Computed values

* BaCaHf2O6 (space group Pmm2, orthorhombic): SevenNet-0 (machine-learned potential) shear modulus (Hill average) 75.15 GPa, Young's modulus (Hill average) 192.4 GPa, Poisson's ratio (Hill average) 0.280, longitudinal speed of sound in a polycrystal 5.830 km/s, transverse speed of sound in a polycrystal 3.222 km/s, elastic Debye temperature 438.7 K
* zinc blende SiSn: MACE-MPA-0 (machine-learned potential) shear modulus (Hill average) 26.16 GPa, Young's modulus (Hill average) 69.75 GPa, elastic constant C11 96.03 GPa, elastic constant C12 56.60 GPa, elastic constant C44 31.61 GPa, Poisson's ratio (Hill average) 0.333
* PtAuSn2 (space group P-3m1, trigonal): PET-OMat-S (machine-learned potential) shear modulus (Hill average) 21.27 GPa, Young's modulus (Hill average) 59.18 GPa, elastic constant C11 107.5 GPa, elastic constant C12 77.63 GPa, elastic constant C13 74.19 GPa, elastic constant C33 158.8 GPa
* HgZnS2 (space group P3m1, trigonal): MACE-MPA-0 (machine-learned potential) shear modulus (Hill average) 20.85 GPa, Young's modulus (Hill average) 55.73 GPa, elastic constant C11 81.95 GPa, elastic constant C12 44.50 GPa, elastic constant C13 37.29 GPa, elastic constant C33 110.3 GPa
* magnesium tin nitride (space group P-6m2, hexagonal): MACE-MPA-0 (machine-learned potential) shear modulus (Hill average) 54.66 GPa, Young's modulus (Hill average) 143.2 GPa, elastic constant C11 164.9 GPa, elastic constant C12 113.5 GPa, elastic constant C13 79.77 GPa, elastic constant C33 258.9 GPa
* cubic spinel zinc indate: GGA-PBE shear modulus (Hill average) 57.75 GPa, Young's modulus (Hill average) 151.6 GPa, elastic constant C11 194.7 GPa, elastic constant C12 104.9 GPa, elastic constant C44 68.36 GPa
* CdZn3O4 (space group Cm): MACE-MPA-0 (machine-learned potential) shear modulus (Hill average) 31.17 GPa, Young's modulus (Hill average) 85.67 GPa, Poisson's ratio (Hill average) 0.374, longitudinal speed of sound in a polycrystal 5.195 km/s, transverse speed of sound in a polycrystal 2.329 km/s, elastic Debye temperature 328.9 K
* Cd7ZnTe8 (space group P3m1, trigonal): PET-OMat-S (machine-learned potential) shear modulus (Hill average) 13.30 GPa, Young's modulus (Hill average) 35.35 GPa, elastic constant C11 52.91 GPa, elastic constant C12 27.58 GPa, elastic constant C13 22.05 GPa, elastic constant C33 60.24 GPa
* BiSbSTe2 (space group R3m, rhombohedral): LDA shear modulus (Hill average) 29.29 GPa, Young's modulus (Hill average) 73.81 GPa, elastic constant C11 94.88 GPa, elastic constant C12 29.19 GPa, elastic constant C13 37.46 GPa
* SnSiO4 (space group Cmmm, orthorhombic): SevenNet-l3i5 (machine-learned potential) shear modulus (Hill average) 122.1 GPa, Young's modulus (Hill average) 308.1 GPa, Poisson's ratio (Hill average) 0.262, longitudinal speed of sound in a polycrystal 8.115 km/s, transverse speed of sound in a polycrystal 4.608 km/s, elastic Debye temperature 704.5 K
* Al2PAs (space group R3m, rhombohedral): PET-OMat-S+D3(BJ) (machine-learned potential) shear modulus (Hill average) 42.48 GPa, Young's modulus (Hill average) 108.5 GPa, elastic constant C11 146.6 GPa, elastic constant C12 53.76 GPa, elastic constant C13 43.88 GPa, elastic constant C33 155.6 GPa
* Ga4TeSeS2 (space group P3m1): PBE+D3(BJ) shear modulus (Hill average) 19.01 GPa, Young's modulus (Hill average) 47.67 GPa, elastic constant C11 91.08 GPa, elastic constant C12 26.34 GPa, elastic constant C13 12.46 GPa, elastic constant C33 37.45 GPa
* IrNiGe2 (space group Pmc21, orthorhombic): PET-OMat-S (machine-learned potential) shear modulus (Hill average) 61.57 GPa, Young's modulus (Hill average) 162.4 GPa, Poisson's ratio (Hill average) 0.319, longitudinal speed of sound in a polycrystal 4.573 km/s, transverse speed of sound in a polycrystal 2.357 km/s, elastic Debye temperature 319.7 K
* Co4Cu3Al7 (space group P3m1, trigonal): MACE-MPA-0 (machine-learned potential) shear modulus (Hill average) 51.52 GPa, Young's modulus (Hill average) 136.3 GPa, elastic constant C11 179.9 GPa, elastic constant C12 94.83 GPa, elastic constant C13 92.34 GPa, elastic constant C33 247.5 GPa
* WMoTe4 (space group P-6m2): rev-vdW-DF2 shear modulus (Hill average) 32.02 GPa, Young's modulus (Hill average) 75.91 GPa, elastic constant C11 129.6 GPa, elastic constant C12 28.64 GPa, elastic constant C13 11.83 GPa
* PbGe (space group F-43m, cubic), using the SnGe cell parameters: MACE-MPA-0 (machine-learned potential) shear modulus (Hill average) 14.53 GPa, Young's modulus (Hill average) 41.19 GPa, elastic constant C11 93.16 GPa, elastic constant C12 78.78 GPa, elastic constant C44 23.18 GPa, Poisson's ratio (Hill average) 0.418
* rock-salt ScN (space group Fm-3m): PET-OMAD-S (machine-learned potential) shear modulus (Hill average) 164.0 GPa, Young's modulus (Hill average) 383.8 GPa, elastic constant C11 408.9 GPa, elastic constant C12 86.37 GPa, elastic constant C44 165.8 GPa, Poisson's ratio (Hill average) 0.170
* Nb3WCo12 (space group P4/mmm, tetragonal): PET-OMat-S (machine-learned potential) shear modulus (Hill average) 116.4 GPa, Young's modulus (Hill average) 295.2 GPa, elastic constant C11 312.9 GPa, elastic constant C12 161.1 GPa, elastic constant C13 161.6 GPa, elastic constant C33 313.2 GPa
* GaAlNP (space group P3m1, trigonal): LDA (remark: doubtful) shear modulus (Hill average) 59.60 GPa, Young's modulus (Hill average) 153.7 GPa, elastic constant C11 197.3 GPa, elastic constant C12 91.37 GPa, elastic constant C13 67.96 GPa, elastic constant C33 249.3 GPa
* Mg3VN3 (space group Cmcm, orthorhombic): PET-OMAD-S (machine-learned potential) shear modulus (Hill average) 68.48 GPa, Young's modulus (Hill average) 171.4 GPa, Poisson's ratio (Hill average) 0.251, longitudinal speed of sound in a polycrystal 7.846 km/s, transverse speed of sound in a polycrystal 4.523 km/s, elastic Debye temperature 657.6 K
* wurtzite copper(I) chloride (space group P63mc, hexagonal): GGA-PBE shear modulus (Hill average) 10.56 GPa, Young's modulus (Hill average) 29.54 GPa, elastic constant C11 60.56 GPa, elastic constant C12 41.68 GPa, elastic constant C13 39.45 GPa; vs experiment: CuCl (F-43m): Young's modulus 24.8 GPa; CuCl (zincblende, F-43m): shear modulus 8.78 GPa (Hill average from single-crystal stiffnesses, ultrasonic pulse)
* Cu2AlInTe4 (space group I-4, tetragonal): PET-OMat-S (machine-learned potential) shear modulus (Hill average) 20.12 GPa, Young's modulus (Hill average) 52.63 GPa, elastic constant C11 62.19 GPa, elastic constant C12 37.52 GPa, elastic constant C13 37.52 GPa, elastic constant C33 62.22 GPa
* Cu2GeO2 (space group C2/c): MACE-MPA-0 (machine-learned potential) shear modulus (Hill average) 23.03 GPa, Young's modulus (Hill average) 60.84 GPa, Poisson's ratio (Hill average) 0.321, longitudinal speed of sound in a polycrystal 3.891 km/s, transverse speed of sound in a polycrystal 1.998 km/s, elastic Debye temperature 280.9 K
* Co2AgTi (space group P-6m2, hexagonal): EAM (force field) shear modulus (Hill average) 46.93 GPa, Young's modulus (Hill average) 126.1 GPa, elastic constant C11 202.4 GPa, elastic constant C12 118.5 GPa, elastic constant C13 87.17 GPa, elastic constant C33 219.2 GPa
* magnesium metasilicate (space group R32, rhombohedral): rigid-ion Morse (force field) shear modulus (Hill average) 75.20 GPa, Young's modulus (Hill average) 202.0 GPa, elastic constant C11 339.9 GPa, elastic constant C12 177.6 GPa, elastic constant C13 110.5 GPa, elastic constant C33 457.0 GPa; vs experiment: MgSiO3 (bridgmanite, Pnma): shear modulus 184.2 GPa; MgSiO3 (phase not stated): Young's modulus 90 GPa (ceramic)
* wurtzite HgTe (space group P63mc): GGA-PBEsol shear modulus (Hill average) 13.69 GPa, Young's modulus (Hill average) 37.00 GPa, elastic constant C11 60.96 GPa, elastic constant C12 35.54 GPa, elastic constant C13 27.01 GPa, elastic constant C33 72.59 GPa; vs experiment: HgTe (F-43m): shear modulus 14.7 GPa, Young's modulus 39.4 GPa (290 K, Hill average from single-crystal stiffnesses)
* PtPb2 (space group P31m, trigonal): SevenNet-l3i5 (machine-learned potential) shear modulus (Hill average) 8.46 GPa, Young's modulus (Hill average) 22.88 GPa, elastic constant C11 49.20 GPa, elastic constant C12 25.05 GPa, elastic constant C13 18.46 GPa, elastic constant C33 26.14 GPa
* Y2InN3 (space group Immm, orthorhombic): SevenNet-0+D3(BJ) (machine-learned potential) shear modulus (Hill average) 75.61 GPa, Young's modulus (Hill average) 194.5 GPa, Poisson's ratio (Hill average) 0.286, longitudinal speed of sound in a polycrystal 6.169 km/s, transverse speed of sound in a polycrystal 3.377 km/s, elastic Debye temperature 465.5 K
* wurtzite mercury sulfide, initial structure: wurtzite: Stillinger-Weber (force field) shear modulus (Hill average) 24.23 GPa, Young's modulus (Hill average) 65.04 GPa, elastic constant C11 102.7 GPa, elastic constant C12 54.01 GPa, elastic constant C13 49.01 GPa, elastic constant C33 107.7 GPa
* RbAlO2 (space group Fd-3m): WC shear modulus (Hill average) 40.68 GPa, Young's modulus (Hill average) 106.8 GPa, elastic constant C11 116.9 GPa, elastic constant C12 83.95 GPa, elastic constant C44 73.26 GPa
* RuMoGeSi3 (space group P4mm, tetragonal): PET-OMat-S (machine-learned potential) shear modulus (Hill average) 58.35 GPa, Young's modulus (Hill average) 157.2 GPa, elastic constant C11 200.2 GPa, elastic constant C12 186.3 GPa, elastic constant C13 105.4 GPa, elastic constant C33 352.7 GPa
* FeCo2Pd (space group P-6m2): PET-OMat-S (machine-learned potential) shear modulus (Hill average) 49.34 GPa, Young's modulus (Hill average) 134.1 GPa, elastic constant C11 229.9 GPa, elastic constant C12 135.8 GPa, elastic constant C13 105.4 GPa, elastic constant C33 275.1 GPa